{"formula": "AlEuF5", "sg": "C2/c, no. 15", "xc": "r2SCAN", "remark": "the magnetic order is undecided", "maximum local magnetic moment [Bohr magnetons]": 6.74, "spontaneous magnetization [T]": 0.80, "min(E_non-FM) − EFM [meV per magnetic atom]": 0.0}
{"formula": "Ti3K2Cs2F13", "sg": "P4/mmm, no. 123", "xc": "r2SCAN+U", "maximum local magnetic moment [Bohr magnetons]": 0.70, "spontaneous magnetization [T]": 0.00}
{"formula": "Np2MnO6", "sg": "Immm, no. 71", "xc": "r2SCAN+U", "maximum local magnetic moment [Bohr magnetons]": 4.33, "spontaneous magnetization [T]": 0.00, "min(E_non-FM) − EFM [meV per magnetic atom]": -36}
{"formula": "WAgF8", "sg": "P21/m, no. 11", "xc": "r2SCAN+U", "maximum local magnetic moment [Bohr magnetons]": 0.49, "spontaneous magnetization [T]": 0.00}
{"formula": "FeMnSr2O6", "sg": "Fm-3m, no. 225", "xc": "r2SCAN+U", "maximum local magnetic moment [Bohr magnetons]": 3.59, "spontaneous magnetization [T]": 0.77, "absolute value of the spin polarization at EF [%]": 22, "min(E_non-FM) − EFM [meV per magnetic atom]": 34}
{"formula": "Ni2Mg3Lu12", "sg": "I4/mmm, no. 139", "xc": "r2SCAN", "maximum local magnetic moment [Bohr magnetons]": 0.08, "spontaneous magnetization [T]": 0.05, "absolute value of the spin polarization at EF [%]": 36, "min(E_non-FM) − EFM [meV per magnetic atom]": 13}
{"formula": "Eu2SO4F2", "sg": "C2, no. 5", "xc": "r2SCAN", "remark": "the magnetic order is undecided", "maximum local magnetic moment [Bohr magnetons]": 6.78, "spontaneous magnetization [T]": 1.23, "min(E_non-FM) − EFM [meV per magnetic atom]": 0.0}
{"formula": "ZnPtGd", "sg": "Pnma, no. 62", "xc": "PBE", "maximum local magnetic moment [Bohr magnetons]": 6.95, "spontaneous magnetization [T]": 0.00, "absolute value of the spin polarization at EF [%]": 0.0, "min(E_non-FM) − EFM [meV per magnetic atom]": -4}
{"formula": "cobalt metaborate", "sg": "Pc, no. 7", "xc": "r2SCAN+U", "maximum local magnetic moment [Bohr magnetons]": 2.53, "spontaneous magnetization [T]": 0.00, "min(E_non-FM) − EFM [meV per magnetic atom]": -7.8}
{"formula": "dicalcium ferrite", "sg": "Ima2, no. 46", "xc": "r2SCAN", "maximum local magnetic moment [Bohr magnetons]": 3.73, "spontaneous magnetization [T]": 0.00, "min(E_non-FM) − EFM [meV per magnetic atom]": -302, "measured": "Ca2Fe2O5 (Pnma): ordered moment = 4.5 μB (for Fe, 4.2 K)"}
{"formula": "MoBr2F2", "sg": "Cmce", "xc": "r2SCAN+rVV10", "maximum local magnetic moment [Bohr magnetons]": 1.13, "spontaneous magnetization [T]": 0.00, "min(E_non-FM) − EFM [meV per magnetic atom]": -21}
{"formula": "Cr2RuO6", "sg": "Cmmm", "xc": "PBE", "maximum local magnetic moment [Bohr magnetons]": 1.75, "spontaneous magnetization [T]": 0.32, "absolute value of the spin polarization at EF [%]": 52}
{"formula": "Co3NiLiS4", "sg": "P-42m, no. 111", "xc": "r2SCAN", "remark": "the magnetic order is undecided", "maximum local magnetic moment [Bohr magnetons]": 2.19, "spontaneous magnetization [T]": 0.15, "absolute value of the spin polarization at EF [%]": 36, "min(E_non-FM) − EFM [meV per magnetic atom]": -82}
{"formula": "FeAgK2Cl6", "sg": "P21/c, no. 14", "xc": "r2SCAN+rVV10", "maximum local magnetic moment [Bohr magnetons]": 3.94, "spontaneous magnetization [T]": 0.00, "min(E_non-FM) − EFM [meV per magnetic atom]": -34}
{"formula": "cubic MoBaO3", "xc": "r2SCAN", "maximum local magnetic moment [Bohr magnetons]": 0.82, "spontaneous magnetization [T]": 0.00, "absolute value of the spin polarization at EF [%]": 0.0}
{"formula": "Co2TcTi", "sg": "Fm-3m, no. 225", "xc": "PBE", "maximum local magnetic moment [Bohr magnetons]": 1.58, "spontaneous magnetization [T]": 0.92, "absolute value of the spin polarization at EF [%]": 12, "min(E_non-FM) − EFM [meV per magnetic atom]": 51}
{"formula": "Mn3FeSe5", "sg": "I-4m2", "xc": "r2SCAN", "maximum local magnetic moment [Bohr magnetons]": 4.28, "spontaneous magnetization [T]": 0.00, "absolute value of the spin polarization at EF [%]": 0.0, "min(E_non-FM) − EFM [meV per magnetic atom]": -133}
{"formula": "CoMgN", "sg": "P42/mmc, no. 131", "xc": "r2SCAN", "maximum local magnetic moment [Bohr magnetons]": 1.37, "spontaneous magnetization [T]": 0.00, "absolute value of the spin polarization at EF [%]": 0.0, "min(E_non-FM) − EFM [meV per magnetic atom]": -78}
{"formula": "NiFeSi2", "sg": "R3, no. 146", "xc": "r2SCAN", "remark": "the magnetic order is undecided", "maximum local magnetic moment [Bohr magnetons]": 0.55, "spontaneous magnetization [T]": 0.00, "absolute value of the spin polarization at EF [%]": 0.0, "min(E_non-FM) − EFM [meV per magnetic atom]": -1}
{"formula": "FeCsO2", "sg": "Ima2, no. 46", "xc": "r2SCAN+rVV10", "maximum local magnetic moment [Bohr magnetons]": 3.47, "spontaneous magnetization [T]": 0.00, "min(E_non-FM) − EFM [meV per magnetic atom]": -501, "measured": "FeCsO2 (Pbca): ordered moment = 3.9 μB (for Fe, neutron powder diffraction)"}
{"formula": "Mo2V4O13", "sg": "C2/m, no. 12", "xc": "r2SCAN", "maximum local magnetic moment [Bohr magnetons]": 0.76, "spontaneous magnetization [T]": 0.30, "absolute value of the spin polarization at EF [%]": 66, "min(E_non-FM) − EFM [meV per magnetic atom]": 7}
{"formula": "WOsLiO6", "sg": "Pbcn, no. 60", "xc": "r2SCAN+rVV10", "maximum local magnetic moment [Bohr magnetons]": 1.31, "spontaneous magnetization [T]": 0.37}
{"formula": "MnTi2Br6", "sg": "C2/m", "xc": "r2SCAN+U", "maximum local magnetic moment [Bohr magnetons]": 4.56, "spontaneous magnetization [T]": 0.00, "min(E_non-FM) − EFM [meV per magnetic atom]": -11}
{"formula": "KMnCrCl6", "sg": "R3", "xc": "PBE", "maximum local magnetic moment [Bohr magnetons]": 4.23, "spontaneous magnetization [T]": 0.41, "min(E_non-FM) − EFM [meV per magnetic atom]": 23}